First-principles data

With PBEsol+D3, we obtain for rhombohedral GaH₂N (space group #160) an average volume per atom of 9.7 Å3/atom.

With MACE-MPA-0 (machine-learned potential), we obtain for Si3GeO8 (space group P1) an average volume per atom of 16.1 Å3/atom.

Calculations on NiO2F2 (space group P-1) (+2.4% uniaxial strain along [010]) with r²SCAN+rVV10 yield an average volume per atom of 10.9 Å3/atom.

With rVV10, we obtain for trigonal PtSe₃TeTi (space group #156) an average volume per atom of 23.8 Å3/atom.

Calculations on orthorhombic Pd₅PtTa₄ (space group #65) with r2SCAN yield an average volume per atom of 15.9 Å3/atom.

With r2SCAN, we obtain for tetragonal As₃Cs₂Mg₄Na₂P (space group #107) (external pressure of 2 GPa) an average volume per atom of 26.6 Å3/atom.

Calculations on tetragonal InSn (space group #123) (external pressure of 4 GPa) with rMS-RPBEl yield an average volume per atom of 25.0 Å3/atom.

Calculations on Ti2Sn (space group P63/mmc) (-1.5% biaxial strain in the (0001) plane) with r²SCAN-L yield an average volume per atom of 17.8 Å3/atom. Experimentally, unstrained Ti2Sn (P63/mmc) has a volume of 17.81 Å³/atom (diffraction).

Calculations on monoclinic Cd₄S₃SeTe₂Zn₂ (space group #5) ((001) biaxial strain, ε = -3%) with PBEsol yield an average volume per atom of 25.5 Å3/atom.

With PET-MAD-S 1.6 (machine-learned potential), we obtain for tetragonal Al₃Ru₂ (space group #139) an average volume per atom of 13.6 Å3/atom.

With PBEsol, we obtain for TlInCl3 (space group R3) (+1.5% biaxial strain in the (0001) plane) an average volume per atom of 31.1 Å3/atom.

With SevenNet-0 (machine-learned potential), we obtain for Au2CuSn (space group R3m) (-1% biaxial strain in the (10-10) plane) an average volume per atom of 19.6 Å3/atom.

With PET-OMat-S+D3(BJ) (machine-learned potential), we obtain for Föppl-structure LiO ((112̄0) biaxial strain, ε = -1%) an average volume per atom of 7.7 Å3/atom. Measurements on unstrained LiO (P63/mmc) find a volume of 8.37 Å³/atom (diffraction).

With vdW-DF3-opt1, we obtain for rhombohedral FH₆NSi (space group #160) an average volume per atom of 10.0 Å3/atom.

With PBEsol, we obtain for orthorhombic AlNO₂Zn₂ (space group #36) an average volume per atom of 11.3 Å3/atom.

With MACE-MPA-0 (machine-learned potential), we obtain for MAX-phase Hf₂NSn an average volume per atom of 16.8 Å3/atom.

Calculations on hexagonal HfSi₂ (space group #181) with optB88-vdW yield an average volume per atom of 16.5 Å3/atom. In the lab, HfSi2 (Cmcm) shows a volume of 16.23 Å³/atom (diffraction).

Calculations on tetragonal BaFeP₂Rh (space group #119) (uniaxial strain ε = +1% along [001]) with r²SCAN+rVV10 yield an average volume per atom of 18.8 Å3/atom.

Calculations on low quartz (O₂Si) ((0001) biaxial strain, ε = -2%) with PET-OMAD-S (machine-learned potential) yield an average volume per atom of 12.4 Å3/atom. In the lab, unstrained O2Si (P3121) shows a volume of 12.58 Å³/atom (diffraction).

With vdW-DF2, we obtain for TaVMoIr (space group F-43m) an average volume per atom of 16.4 Å3/atom.

Calculations on monoclinic Cd₂O₄Si (space group #12) with LDA yield an average volume per atom of 10.6 Å3/atom.

With PET-OMat-S (machine-learned potential), we obtain for trigonal Se₃SnTeZn₃ (space group #156) an average volume per atom of 27.8 Å3/atom.

Calculations on BaZnAg3 (space group I4mm) with HSE06 yield an average volume per atom of 24.9 Å3/atom.

Calculations on tetragonal Co₂EuGe₂ (space group #139) with PBEsol yield an average volume per atom of 15.9 Å3/atom.

Calculations on SnGe6Si (space group I-4) with HSE06 yield an average volume per atom of 23.9 Å3/atom.

With TM, we obtain for Ta5Si (space group R-3m) an average volume per atom of 17.5 Å3/atom.

With PBEsol, we obtain for cubic Al₂RuTi (space group #216) an average volume per atom of 14.1 Å3/atom.

With GFN1-xTB (tight binding), we obtain for luzonite-type Ga₃InN₄ an average volume per atom of 13.8 Å3/atom.

With PBEsol, we obtain for monoclinic C₃Ti₄ (space group #12) an average volume per atom of 11.3 Å3/atom.

With PBEsol, we obtain for tetragonal AlN₄Sc₃ (space group #139) (external pressure of 2.5 GPa) an average volume per atom of 10.5 Å3/atom.

Calculations on Ti2WPd (space group P4/mmm) with LDA yield an average volume per atom of 15.0 Å3/atom.

With PET-MAD-S 1.6 (machine-learned potential), we obtain for BAl2N3 (space group Cc) an average volume per atom of 8.7 Å3/atom.